DFT results

r2SCAN gives ReFeO$_{4}$ in P$\bar{1}$, No. 2 a net magnetic moment of 0.00 μB per atom.

DD-r2SCANH with spin-orbit coupling gives RbAuSe2 in P4/mbm a theoretical band gap of 2.06 eV.

As measured, Ga2O3 (C2/m) has a volume of 10.44 Å³/atom (273 K, diffraction). r2SCAN gives β-Ga$_{2}$O$_{3}$ in C2/m, No. 12 a volume of 10.5 Å³ per atom.

r2SCAN+D3 gives BaMgZnBi2 in Pnma a volume of 31.1 Å³ per atom.